Simulation summary

formula & functional & volume [Å³/atom] & experiment \\
\hline
hcp Li & GGA-PBEsol & 20 & volume 21.34 Å³/atom (78 K, diffraction) \\